Calculated properties

Q: What does r²SCAN give for ZrMo2Al4 (I4/mmm)?
A: The bulk modulus is 158 GPa.

Q: What does r²SCAN give for ordered Hf0.5Ti0.5O2 (No. 2)?
A: The bulk modulus is 183 GPa.
In the lab, Hf0.5Ti0.5O2 (columbite-type (alpha-PbO2), disordered cations, Pbcn) shows a bulk modulus of 147 GPa (ceramic, 300 K, high-pressure x-ray diffraction).

Task: estimate the r²SCAN result for ZrFe3 (P63/mmc).
Answer: bulk modulus 148 GPa

Task: estimate the r²SCAN result for titanium monoantimonide (No. 225).
Answer: bulk modulus 86 GPa